{"compound": "Li₇Nb₁₂O₂₄", "space_group": "P1̄", "method": "MACE-MPA-0 (machine-learned potential)", "compression modulus [GPa]": 150}
{"compound": "LuV₂", "space_group": "P6/mmm", "method": "PBEsol", "compression modulus [GPa]": 114}
{"compound": "RbK₃I₄", "space_group": "Cmmm", "method": "PBEsol", "compression modulus [GPa]": 12}
{"compound": "Zr3NbCN3", "space_group": "Amm2", "method": "r2SCAN", "compression modulus [GPa]": 264}
{"compound": "MoPtGe", "space_group": "Pnma", "method": "PBEsol", "compression modulus [GPa]": 233}
{"compound": "Mg2Cu", "space_group": "Fm-3m", "method": "LDA", "compression modulus [GPa]": 47}
{"compound": "TaTiW₂", "space_group": "P4₂/mmc", "method": "EAM (force field)", "compression modulus [GPa]": 218}
{"compound": "MgHfPtZn", "space_group": "P42/mmc", "method": "PET-OMAD-S (machine-learned potential)", "compression modulus [GPa]": 129}
{"compound": "Rb₂MgZnF₆", "space_group": "Fm3̄m", "system": "same cell size and shape as Rb₂MgCdF₆", "method": "PBEsol", "compression modulus [GPa]": 44}
{"compound": "LiO2Cl", "space_group": "Cmcm", "method": "LDA", "remark": "doubtful: it relaxed to a cell whose proportions differ from the given one's by over 8%", "compression modulus [GPa]": 45}
{"compound": "PbNbS₃", "space_group": "Pm3̄m", "method": "PBEsol", "compression modulus [GPa]": 97}
{"compound": "Pt₂Ni₃IrAl₆", "space_group": "Amm2", "method": "PET-OMat-S (machine-learned potential)", "compression modulus [GPa]": 176}
{"compound": "Mg₃NiO₄", "space_group": "Cmmm", "method": "rigid-ion Morse (force field)", "compression modulus [GPa]": 174}
{"compound": "Ti₂Se₃", "space_group": "P2₁/m", "method": "MACE-MPA-0 (machine-learned potential)", "compression modulus [GPa]": 53}
{"compound": "CrRuIr₂", "space_group": "P4/mmm", "method": "PBEsol", "compression modulus [GPa]": 339}
{"compound": "PdSnBi", "space_group": "R-3m", "method": "rVV10", "compression modulus [GPa]": 72}
{"compound": "CaAu₄Ag₂", "space_group": "I4/mmm", "method": "PET-OMAD-S (machine-learned potential)", "compression modulus [GPa]": 107}
{"compound": "W₃As₄", "space_group": "I4/mmm", "method": "PET-OMAD-S (machine-learned potential)", "compression modulus [GPa]": 159}
{"compound": "Ta4AuC2Sb", "space_group": "P-6m2", "method": "PET-MAD-S 1.6 (machine-learned potential)", "compression modulus [GPa]": 191}
{"compound": "YSn3", "space_group": "Cmcm", "system": "at 2 GPa", "method": "PET-OMat-S (machine-learned potential)", "compression modulus [GPa]": 65}
{"compound": "Fe₅In", "space_group": "Cmmm", "method": "MACE-MPA-0 (machine-learned potential)", "compression modulus [GPa]": 151}
{"compound": "GeSSe", "space_group": "P6₃mc", "method": "LDA", "compression modulus [GPa]": 42}
{"compound": "TaCrPt₆", "space_group": "P6̄m2", "method": "r2SCAN", "compression modulus [GPa]": 259}
{"compound": "Ag₈In₃", "space_group": "C2/m", "method": "MACE-MPA-0 (machine-learned potential)", "compression modulus [GPa]": 72}
{"compound": "In₅Ga₃Se₈", "space_group": "P3m1", "method": "MACE-MPA-0+D3(BJ) (machine-learned potential)", "compression modulus [GPa]": 31}
{"compound": "VCrMnGe", "space_group": "F4̄3m", "method": "r2SCAN", "remark": "doubtful", "compression modulus [GPa]": 190}
{"compound": "tetragonal TlInTe2", "space_group": "I4/mcm", "method": "PET-OMAD-S (machine-learned potential)", "compression modulus [GPa]": 24, "measured": "bulk modulus 19.4 GPa (tetragonal TlSe-type (B37), powder, high-pressure synchrotron XRD)"}
{"compound": "YbFeIn₂", "space_group": "Cmcm", "method": "MACE-MPA-0 (machine-learned potential)", "compression modulus [GPa]": 54}
{"compound": "Ti₂Ir₃CuSi₄", "space_group": "P4̄m2", "method": "PBEsol", "compression modulus [GPa]": 188}
{"compound": "LaGeBi₂", "space_group": "P4/mmm", "method": "PET-OMat-S (machine-learned potential)", "compression modulus [GPa]": 58}
{"compound": "InGa₃N₄", "space_group": "Pmm2", "method": "PBEsol", "compression modulus [GPa]": 172}
{"compound": "Y2Al3", "space_group": "Cmcm", "method": "PBEsol", "compression modulus [GPa]": 72}